Relaxed structures from a DFT study of Ba on Hf's site in HfO2 (P21/c)

They can include metastable forms and reference structures, such as a clean host or a free molecule. Learned potentials proposed many of the starting structures, and made any amorphous part.

A periodic cell (BaHf23O48), relaxed in HSE06 with forces of up to 0.13 eV/Å left:
72
Lattice="5.9776 -5.1817 -5.2301 5.9776 5.1817 -5.2301 3.3847 0 10.4407" pbc="T T T"
O 8.49 0.938 -7.025
Hf 10.26 -0.184 -6.836
Hf 7.322 -2.721 -6.315
O 9.061 -1.641 -6.116
O 10.88 1.255 -5.34
O 11.406 -1.209 -5.163
O 6.156 -1.244 -5.136
O 8.023 -3.043 -4.426
O 8.085 1.734 -4.383
Hf 9.795 -2.273 -4.208
Hf 6.81 0.095 -3.674
Hf 12.036 0.2 -3.712
O 8.677 -0.696 -3.473
O 8.097 2.727 -3.341
O 5.305 1.267 -2.765
O 5.28 -3.787 -2.654
O 10.488 1.325 -2.719
O 5.841 -1.35 -2.524
O 10.921 -1.327 -2.531
O 5.64 3.717 -2.494
O 2.52 0.886 -1.753
O 12.733 0.873 -1.808
O 7.536 0.728 -1.72
O 7.712 -4.364 -1.514
Hf 4.253 -0.208 -1.526
Hf 9.332 -0.191 -1.537
Hf 14.459 -0.177 -1.544
Hf 6.492 2.389 -1.16
Hf 6.512 -2.839 -1.125
O 8.234 3.464 -0.87
O 8.238 -1.77 -0.847
O 2.965 -1.567 -0.571
O 4.876 1.294 -0.13
O 9.975 1.288 -0.131
O 5.411 -1.23 0.065
O 10.464 -1.221 0.118
O 12.279 1.734 0.761
O 7.164 1.804 0.807
O 7.117 -3.34 0.891
Hf 4.018 -2.478 1.024
Hf 8.912 2.823 1.048
Hf 8.883 -2.333 1.109
Ba 1.352 -0.02 1.38
Hf 11.116 0.237 1.519
Hf 5.996 0.292 1.489
O 12.815 -0.828 1.741
O 7.702 -0.8 1.777
O 7.794 4.376 1.755
O 9.593 -3.815 2.47
O 4.333 1.323 2.474
O 9.523 1.377 2.477
O 4.72 -1.268 2.626
O 9.998 -1.269 2.719
O 10.077 3.869 2.664
O 6.681 0.894 3.392
Hf 8.424 -0.187 3.695
Hf 3.466 -0.099 3.908
Hf 10.64 2.423 4.046
Hf 5.584 -2.807 4.126
Hf 5.568 2.443 4.138
O 7.236 -1.671 4.39
O 7.201 3.517 4.387
O 9.074 -3.85 4.986
O 9.193 1.22 5.093
O 9.453 3.752 5.12
O 4.061 1.31 5.197
O 4.547 -1.219 5.346
O 6.361 1.695 6.008
Hf 8.082 -2.473 6.298
Hf 8.021 2.814 6.285
Hf 5.203 0.23 6.804
O 6.869 -0.945 7.11

A periodic cell (BaHf23O48, charge +1, net moment 1 μB), relaxed in HSE06 with forces of up to 0.51 eV/Å left:
72
Lattice="5.9776 -5.1817 -5.2301 5.9776 5.1817 -5.2301 3.3847 0 10.4407" pbc="T T T"
O 8.482 0.927 -7.013
Hf 10.236 -0.192 -6.822
O 8.99 -1.669 -6.001
O 10.876 1.257 -5.339
O 6.077 3.758 -5.29
O 11.408 -1.203 -5.156
O 6.171 -1.27 -5.144
O 8.014 -2.994 -4.413
O 8.076 1.748 -4.366
Hf 9.936 -2.264 -4.16
Hf 6.824 0.081 -3.682
Hf 12.057 0.229 -3.709
O 8.69 -0.757 -3.469
O 8.085 2.778 -3.328
O 5.317 1.261 -2.767
O 5.252 -3.81 -2.658
O 10.488 1.328 -2.723
O 5.838 -1.357 -2.532
O 10.96 -1.32 -2.527
O 5.648 3.737 -2.488
O 7.561 0.735 -1.751
O 12.749 0.894 -1.82
O 2.505 0.894 -1.74
O 7.724 -4.348 -1.58
Hf 4.248 -0.205 -1.525
Hf 9.341 -0.194 -1.54
Hf 14.45 -0.194 -1.546
Hf 6.519 2.381 -1.181
Hf 6.506 -2.845 -1.139
O 8.227 -1.76 -0.855
O 8.229 3.482 -0.86
O 2.953 -1.551 -0.563
O 4.875 1.303 -0.133
O 9.976 1.291 -0.133
O 5.412 -1.231 0.056
O 10.466 -1.218 0.111
O 12.294 1.707 0.753
O 7.163 1.797 0.791
O 7.13 -3.348 0.858
Hf 4.009 -2.466 1.024
Hf 8.877 -2.325 1.076
Hf 8.909 2.818 1.051
Ba 1.342 0.033 1.346
Hf 11.111 0.24 1.519
Hf 6.005 0.277 1.481
O 12.773 -0.885 1.805
O 7.696 -0.809 1.78
O 7.787 4.363 1.768
O 9.584 -3.812 2.446
O 4.336 1.339 2.462
O 9.524 1.374 2.478
O 4.719 -1.26 2.624
O 9.983 -1.274 2.702
O 10.068 3.868 2.677
O 6.683 0.899 3.384
Hf 8.413 -0.181 3.699
Hf 3.465 -0.103 3.898
Hf 10.632 -2.731 4.032
Hf 5.581 -2.804 4.129
Hf 10.641 2.42 4.055
Hf 5.583 2.437 4.159
O 7.233 -1.665 4.406
O 7.203 3.532 4.421
O 9.101 -3.85 4.974
O 9.195 1.211 5.095
O 4.063 1.306 5.187
O 4.545 -1.223 5.351
O 6.368 1.677 6.011
Hf 8.069 -2.464 6.3
Hf 8.023 2.804 6.305
Hf 5.2 0.218 6.799
O 6.863 -0.952 7.119

A periodic cell (BaHf23O48, charge +2), relaxed in DD-RSH-CAM with forces of up to 0.18 eV/Å left:
72
Lattice="5.9776 -5.1817 -5.2301 5.9776 5.1817 -5.2301 3.3847 0 10.4407" pbc="T T T"
O 8.453 0.838 -7.027
Hf 10.179 -0.289 -6.828
O 8.919 -1.856 -5.865
O 10.908 1.142 -5.411
O 6.218 -1.316 -5.136
O 11.304 -1.289 -5.111
Hf 9.779 2.443 -4.462
O 7.906 1.83 -4.438
Hf 9.812 -2.273 -4.041
Hf 6.813 0.202 -3.744
Hf 12.048 0.208 -3.748
O 8.648 -0.691 -3.496
O 7.924 -3.072 -2.958
O 10.506 1.409 -2.781
O 5.251 1.277 -2.742
O 5.211 -3.825 -2.643
O 5.777 -1.277 -2.562
O 10.87 -1.274 -2.509
O 5.665 3.734 -2.52
O 7.916 -4.07 -1.945
O 7.61 0.965 -1.892
O 12.804 0.955 -1.939
O 2.444 0.867 -1.726
Hf 14.433 -0.223 -1.568
Hf 9.285 -0.136 -1.557
Hf 4.203 -0.227 -1.55
Hf 6.453 -2.738 -1.235
Hf 6.387 2.377 -1.13
O 8.096 -1.576 -0.794
O 8.077 3.654 -0.833
O 2.882 -1.624 -0.708
O 9.991 1.305 -0.162
O 4.827 1.241 -0.102
O 5.325 -1.355 0.017
O 10.395 -1.229 0.098
O 7.243 -3.574 0.594
O 12.363 1.578 0.715
O 7.208 1.695 0.694
Hf 8.826 -2.344 1.021
Hf 8.883 2.803 1.048
Ba 1.401 -0.134 1.217
Hf 6.01 0.279 1.439
Hf 11.096 0.188 1.501
O 7.584 -0.948 1.832
O 7.683 4.23 1.84
O 12.677 -1.034 1.901
O 3.722 -1.157 2.121
O 9.556 -3.833 2.405
O 9.526 1.327 2.428
O 4.462 1.354 2.495
O 9.914 -1.29 2.66
O 10.005 3.845 2.654
O 4.973 -1.172 2.804
O 6.764 0.978 3.302
Hf 8.355 -0.213 3.68
Hf 10.565 -2.702 3.946
Hf 3.484 -0.136 3.946
Hf 10.57 2.339 4.036
Hf 5.574 2.439 4.135
Hf 5.644 -2.894 4.165
O 7.205 -1.656 4.48
O 7.095 3.641 4.496
O 9.2 -3.852 4.976
O 9.081 1.171 5.068
O 9.377 3.702 5.086
O 4.05 1.329 5.153
O 4.492 -1.252 5.368
O 6.349 1.618 5.955
Hf 8.091 -2.466 6.319
Hf 7.967 2.774 6.283
Hf 5.181 0.192 6.802
O 6.813 -0.99 7.109

A periodic cell (BaHf23O48), relaxed in DD-RSH-CAM with forces of up to 0.29 eV/Å left:
72
Lattice="5.9776 -5.1817 -5.2301 5.9776 5.1817 -5.2301 3.3847 0 10.4407" pbc="T T T"
O 8.492 0.947 -7.039
Hf 10.251 -0.181 -6.833
Hf 7.326 -2.722 -6.315
O 9.05 -1.618 -6.096
O 10.888 1.259 -5.337
O 11.395 -1.207 -5.153
O 6.153 -1.253 -5.128
O 8.049 -3.078 -4.453
O 8.087 1.733 -4.385
Hf 9.798 -2.273 -4.206
Hf 6.811 0.093 -3.672
Hf 12.036 0.201 -3.71
O 8.665 -0.721 -3.453
O 8.096 2.723 -3.365
O 5.311 1.26 -2.77
O 10.496 1.325 -2.723
O 5.278 -3.783 -2.649
O 5.836 -1.345 -2.522
O 10.912 -1.321 -2.522
O 5.623 3.707 -2.483
O 2.531 0.899 -1.773
O 12.744 0.888 -1.824
O 7.543 0.741 -1.737
O 7.729 -4.335 -1.535
Hf 4.25 -0.207 -1.526
Hf 9.329 -0.191 -1.535
Hf 14.456 -0.178 -1.544
Hf 6.492 2.387 -1.158
Hf 6.513 -2.832 -1.12
O 8.222 3.478 -0.864
O 8.226 -1.749 -0.825
O 2.964 -1.567 -0.572
O 4.89 1.293 -0.133
O 9.985 1.293 -0.136
O 5.402 -1.231 0.068
O 10.454 -1.223 0.125
O 12.288 1.719 0.745
O 7.177 1.787 0.791
O 7.133 -3.361 0.873
Hf 4.014 -2.478 1.022
Hf 8.909 2.823 1.045
Hf 8.882 -2.335 1.111
Ba 1.327 -0.028 1.387
Hf 11.119 0.235 1.52
Hf 6.001 0.292 1.492
O 7.691 -0.82 1.799
O 12.808 -0.84 1.759
O 7.781 4.356 1.775
O 9.604 -3.818 2.463
O 4.358 1.326 2.476
O 9.535 1.379 2.47
O 4.706 -1.265 2.625
O 9.99 -1.268 2.725
O 10.07 3.875 2.665
O 6.699 0.912 3.379
Hf 8.423 -0.188 3.698
Hf 3.465 -0.094 3.907
Hf 10.641 2.426 4.044
Hf 5.588 -2.808 4.127
Hf 5.574 2.446 4.138
O 7.227 -1.657 4.41
O 7.187 3.537 4.409
O 9.078 -3.844 4.98
O 9.203 1.216 5.088
O 9.444 3.743 5.115
O 4.072 1.313 5.189
O 4.533 -1.218 5.347
O 6.369 1.683 5.994
Hf 8.077 -2.472 6.299
Hf 8.015 2.81 6.288
Hf 5.205 0.228 6.802
O 6.863 -0.954 7.121

A periodic cell (BaHf23O48, charge +1, net moment 1 μB), relaxed in DD-RSH-CAM with forces of up to 0.22 eV/Å left:
72
Lattice="5.9776 -5.1817 -5.2301 5.9776 5.1817 -5.2301 3.3847 0 10.4407" pbc="T T T"
O 8.488 0.933 -7.034
Hf 10.234 -0.199 -6.828
O 9.031 -1.67 -6.022
O 10.89 1.255 -5.343
O 6.064 3.745 -5.306
O 11.411 -1.209 -5.15
O 6.172 -1.268 -5.138
O 8.087 1.731 -4.371
O 7.923 -2.937 -4.264
Hf 9.926 -2.258 -4.176
Hf 6.807 0.094 -3.678
Hf 12.065 0.225 -3.711
O 8.653 -0.797 -3.471
O 8.079 2.754 -3.382
O 5.312 1.26 -2.76
O 5.264 -3.803 -2.661
O 10.497 1.319 -2.731
O 5.826 -1.344 -2.528
O 10.937 -1.318 -2.533
O 5.646 3.729 -2.49
O 7.573 0.754 -1.777
O 12.764 0.915 -1.842
O 2.507 0.904 -1.711
O 7.74 -4.341 -1.589
Hf 4.245 -0.21 -1.521
Hf 9.337 -0.196 -1.542
Hf 14.451 -0.187 -1.545
Hf 6.519 2.383 -1.179
Hf 6.512 -2.848 -1.149
O 8.224 3.484 -0.858
O 8.214 -1.74 -0.84
O 2.955 -1.563 -0.563
O 4.868 1.3 -0.124
O 9.99 1.291 -0.141
O 5.402 -1.234 0.061
O 10.451 -1.219 0.112
O 12.306 1.696 0.737
O 7.146 -3.369 0.836
O 7.174 1.773 0.769
Hf 4.012 -2.481 1.019
Hf 8.906 2.814 1.046
Hf 8.875 -2.329 1.08
Ba 1.333 0.003 1.344
Hf 11.119 0.238 1.515
Hf 6.006 0.275 1.486
O 12.774 -0.886 1.803
O 7.685 -0.83 1.802
O 7.781 4.345 1.786
O 9.611 -3.803 2.447
O 4.354 1.335 2.459
O 9.537 1.375 2.469
O 4.705 -1.263 2.622
O 9.98 -1.269 2.711
O 10.065 3.873 2.679
O 6.699 0.921 3.368
Hf 8.409 -0.179 3.698
Hf 3.466 -0.1 3.904
Hf 10.655 -2.698 4.047
Hf 5.59 -2.805 4.132
Hf 10.644 2.417 4.05
Hf 5.588 2.442 4.155
O 7.226 -1.647 4.429
O 7.183 3.558 4.436
O 9.118 -3.839 4.964
O 9.202 1.209 5.092
O 4.076 1.309 5.181
O 4.534 -1.222 5.357
O 6.377 1.665 5.999
Hf 8.071 -2.466 6.304
Hf 8.017 2.807 6.3
Hf 5.201 0.219 6.806
O 6.853 -0.957 7.137

A periodic cell (BaHf23O48, charge +1, net moment 1 μB), relaxed in HSE06 with forces of up to 0.54 eV/Å left:
72
Lattice="5.9776 -5.1817 -5.2301 5.9776 5.1817 -5.2301 3.3847 0 10.4407" pbc="T T T"
O 8.484 0.923 -7.019
Hf 10.242 -0.199 -6.83
O 9.042 -1.681 -6.041
O 10.884 1.249 -5.347
O 6.077 3.759 -5.3
O 11.416 -1.214 -5.158
O 6.168 -1.257 -5.145
O 8.081 1.739 -4.362
O 7.92 -2.916 -4.241
Hf 9.916 -2.274 -4.184
Hf 6.794 0.099 -3.682
Hf 12.057 0.221 -3.716
O 8.654 -0.784 -3.493
O 8.08 2.766 -3.376
O 5.304 1.271 -2.757
O 5.266 -3.805 -2.668
O 10.48 1.312 -2.729
O 5.831 -1.349 -2.532
O 10.935 -1.328 -2.54
O 5.664 3.743 -2.499
O 7.571 0.748 -1.773
O 12.751 0.902 -1.832
O 2.499 0.891 -1.697
O 7.725 -4.363 -1.575
Hf 4.247 -0.212 -1.522
Hf 9.341 -0.2 -1.537
Hf 14.456 -0.184 -1.543
Hf 6.51 -2.853 -1.153
Hf 6.517 2.388 -1.179
O 8.225 -1.757 -0.855
O 8.234 3.472 -0.861
O 2.962 -1.569 -0.572
O 4.863 1.295 -0.124
O 9.979 1.285 -0.136
O 5.414 -1.233 0.055
O 10.46 -1.22 0.11
O 12.294 1.709 0.749
O 7.135 -3.359 0.849
O 7.167 1.784 0.781
Hf 4.018 -2.478 1.019
Hf 8.88 -2.332 1.084
Hf 8.909 2.816 1.051
Ba 1.363 0.022 1.325
Hf 11.116 0.239 1.517
Hf 6.005 0.274 1.484
O 12.784 -0.872 1.787
O 7.695 -0.82 1.786
O 7.788 4.357 1.773
O 9.601 -3.801 2.459
O 4.337 1.327 2.46
O 9.526 1.373 2.476
O 4.72 -1.267 2.624
O 9.991 -1.271 2.71
O 10.071 3.872 2.677
O 6.689 0.907 3.379
Hf 8.411 -0.181 3.695
Hf 3.468 -0.108 3.905
Hf 5.582 -2.806 4.128
Hf 10.659 -2.697 4.065
Hf 10.643 2.417 4.052
Hf 5.582 2.438 4.153
O 7.228 -1.657 4.413
O 7.193 3.546 4.42
O 9.11 -3.841 4.976
O 9.189 1.216 5.097
O 4.067 1.306 5.187
O 4.546 -1.223 5.359
O 6.37 1.681 6.012
Hf 8.071 -2.467 6.302
Hf 8.024 2.817 6.3
Hf 5.198 0.224 6.809
O 6.859 -0.947 7.124
